[HSE06+D3(BJ)] InGa3Te4 in P63mc: calculated largest spacing between adjacent energy levels near the Fermi level = 0.940 eV, calculated energy gap between occupied and unoccupied states = 0.940 eV
[hybrid DFT (HSE06)] δ′-strontium metasilicate in P21/c, #14, H_O (site 3 of 6), 1 of 24 replaced: calculated largest spacing between adjacent energy levels near the Fermi level = 3.026 eV, calculated energy gap between occupied and unoccupied states = 2.610 eV, total spin magnetic moment of the cell = 1 Bohr magnetons, largest local spin magnetic moment μ_spin = 0.095 Bohr magnetons
[B1WC] post-titanite CaGe2O5: calculated largest spacing between adjacent energy levels near the Fermi level = 4.634 eV, calculated energy gap between occupied and unoccupied states = 4.634 eV
[AM05] LiFeAs2O7 in C2: calculated largest spacing between adjacent energy levels near the Fermi level = 0.489 eV, calculated energy gap between occupied and unoccupied states = 0.489 eV
[hybrid DFT (HSE06)] LiNiSO4F in P-1, #2, V_Ni^0 (site 2 of 2), 32-atom simulation cell (remark: doubtful: a hybrid seldom loses a moment, so this one has probably kept a false state from its start): calculated largest spacing between adjacent energy levels near the Fermi level = 2.119 eV, calculated energy gap between occupied and unoccupied states = 1.123 eV, total spin magnetic moment of the cell = 0.000 Bohr magnetons, largest local spin magnetic moment μ_spin = 1.786 Bohr magnetons
[MVS] CsK2ScP2O8 in P-3m1, #164, Sr_K, 1 of 4 replaced: calculated largest spacing between adjacent energy levels near the Fermi level = 5.154 eV, calculated energy gap between occupied and unoccupied states = 0.000 eV
[hybrid DFT (HSE06)] SrCaSSe in R3m, #160, V_Sr^0, 28-atom simulation cell: calculated largest spacing between adjacent energy levels near the Fermi level = 2.957 eV, calculated energy gap between occupied and unoccupied states = 0.073 eV, total spin magnetic moment of the cell = 2 Bohr magnetons, largest local spin magnetic moment μ_spin = 0.422 Bohr magnetons
[r2SCAN+rVV10] Li2ZnGeSe4 in Pc, #7, Ni_Li (site 1 of 2), 1 of 8 replaced: calculated largest spacing between adjacent energy levels near the Fermi level = 0.658 eV, calculated energy gap between occupied and unoccupied states = 0.658 eV; vs lab value: undoped Li2ZnGeSe4 (Pc): band gap 2.5 eV (powder, diffuse reflectance)
[hybrid DFT (HSE06)] PtN2 in Pa-3, Mn substituting for Pt, 12.5% Mn: calculated largest spacing between adjacent energy levels near the Fermi level = 1.276 eV, calculated energy gap between occupied and unoccupied states = 1.276 eV, total spin magnetic moment of the cell = 3 Bohr magnetons, largest local spin magnetic moment μ_spin = 3.229 Bohr magnetons
[hybrid DFT (HSE06)] Ba3SiO5 (tribarium silicate) in I4/mcm, #140, Ru_Si, 1 of 4 replaced: calculated largest spacing between adjacent energy levels near the Fermi level = 1.956 eV, calculated energy gap between occupied and unoccupied states = 1.956 eV, total spin magnetic moment of the cell = 2 Bohr magnetons
[rVV10] NbCoTe2 in P3m1, #156, V_Te^0 (4-fold site), 36-atom simulation cell: calculated largest spacing between adjacent energy levels near the Fermi level = 0.505 eV, calculated energy gap between occupied and unoccupied states = 0.505 eV
[hybrid DFT (HSE06)] scheelite-type hafnium germanate, As_O, 1 of 16 replaced: calculated largest spacing between adjacent energy levels near the Fermi level = 1.705 eV, calculated energy gap between occupied and unoccupied states = 1.076 eV, total spin magnetic moment of the cell = 1 Bohr magnetons, largest local spin magnetic moment μ_spin = 0.196 Bohr magnetons
[hybrid DFT (HSE06)] ordered Sn0.1Ge0.3Si0.6 in R3m, #160, As_Si (site 6 of 6), 1 of 42 replaced: calculated largest spacing between adjacent energy levels near the Fermi level = 0.285 eV, calculated energy gap between occupied and unoccupied states = 0.000 eV
[DFT (PBEsol)] LaScO3 (lanthanum scandium oxide) in P21/m, #11: calculated largest spacing between adjacent energy levels near the Fermi level = 3.828 eV, calculated energy gap between occupied and unoccupied states = 3.828 eV; vs lab value: LaScO3 (Pnma): band gap 6.0 eV (onset of optical conductivity)
[hybrid DFT (HSE06)] NiAs-type MgTe in P63/mmc, P substituting for Te, 1 in 24: calculated largest spacing between adjacent energy levels near the Fermi level = 1.486 eV, calculated energy gap between occupied and unoccupied states = 0.000 eV; vs lab value: undoped MgTe (F-43m): band gap 3.67 eV (2 K)
[DFT (LDA)] double perovskite strontium aluminum tantalate in Fm-3m, #225, Ir_Ta, 1 of 4 replaced: calculated largest spacing between adjacent energy levels near the Fermi level = 2.542 eV, calculated energy gap between occupied and unoccupied states = 0.000 eV